{"compound": "tetragonal Al2YLaO6", "space_group": "No. 121", "method": "PBE0", "theoretical smallest direct gap [eV]": 5.946}
{"compound": "trigonal PbSiP2", "space_group": "No. 156", "system": "(0001) plane strained biaxially by +1.6%", "method": "PBE+D3(BJ)", "theoretical smallest direct gap [eV]": 0.681}
{"compound": "cubic KCsSe", "space_group": "No. 216", "method": "LDA+SOC", "theoretical smallest direct gap [eV]": 2.026}
{"compound": "NaCl-type barium sulfide", "system": "1.5 GPa", "method": "PBE", "theoretical smallest direct gap [eV]": 2.281, "expt.": "BaS (NaCl type, Fm-3m) at ambient pressure: smallest direct gap 3.94 eV (single crystal, 2 K, direct gap at X point)"}
{"compound": "rhombohedral ZnCdMg2O4", "space_group": "No. 166", "method": "PBE", "theoretical smallest direct gap [eV]": 1.852}
{"compound": "tetragonal KH2N", "space_group": "No. 138", "method": "r²SCAN", "theoretical smallest direct gap [eV]": 3.030}
{"compound": "CoF2", "space_group": "P42/mnm", "system": "-3.6% biaxial strain in the (001) plane", "method": "r²SCAN", "remark": "doubtful", "theoretical smallest direct gap [eV]": 1.697}
{"compound": "monoclinic Al2GaN3", "space_group": "No. 8", "system": "Cm configuration, 39% heteroatomic pairs", "method": "HSE06@PBE", "theoretical smallest direct gap [eV]": 4.614, "expt.": "Al2GaN3 (alloy, P63mc): band gap 4.87 eV (film, optical transmittance and reflectance)"}
{"compound": "CdSnO2", "space_group": "P21/m", "system": "at 8 GPa", "method": "PBE", "theoretical smallest direct gap [eV]": 0.730}
{"compound": "rhombohedral AlInO3", "space_group": "No. 161", "system": "(0001) plane strained biaxially by +1.5%", "method": "PBEsol", "theoretical smallest direct gap [eV]": 2.247}
{"compound": "CdZnF4", "system": "sheet, +3.6% uniaxial strain along a shortest lattice vector", "method": "HSE06@PBE", "theoretical smallest direct gap [eV]": 6.324}
{"compound": "zincblende boron arsenide", "method": "PBE0@PBE", "theoretical smallest direct gap [eV]": 4.724, "expt.": "smallest direct gap 4.12 eV (298 K, ellipsometry)"}
{"compound": "monoclinic Hg2P3Cl", "space_group": "No. 15", "system": "+1.6% strain applied along the [100] axis", "method": "PBEsol", "theoretical smallest direct gap [eV]": 1.519}
{"compound": "2H-silver gallium oxide", "space_group": "No. 194", "method": "PBE+D4", "theoretical smallest direct gap [eV]": 1.676, "expt.": "AgGaO2 (Pna21): band gap 2.2 eV (powder)"}
{"compound": "SnSi2O6", "space_group": "C222", "method": "rSCAN", "theoretical smallest direct gap [eV]": 3.991}
{"compound": "germanium telluride (GeTe)", "system": "free-standing 2D crystal", "method": "WC", "theoretical smallest direct gap [eV]": 0.853}